Simulation summary

When the (11-20) surface of Mg3ZnO4 (R-3m) (4.5 Å film) is calculated with HSEsol, the calculated Eg^dir is 2.103 eV.
We ran r2SCAN meta-GGA on ordered CdSe0.5Te0.5 (P3m1, no. 156) and found that its calculated Eg^dir is 0.596 eV.
In the lab, SiO2 (P42/mnm) shows an optical gap of 8.75 eV (single crystal, 290 K, optical absorption threshold). When stishovite (SiO2) (P42/mnm) is calculated with revPBE, the calculated Eg^dir is 5.192 eV.
In experiments on O2Ti (anatase, I41/amd), the smallest direct gap is 3.5 eV. We ran RPBE on O2Ti (Pnma, no. 62) and found that its calculated Eg^dir is 3.207 eV.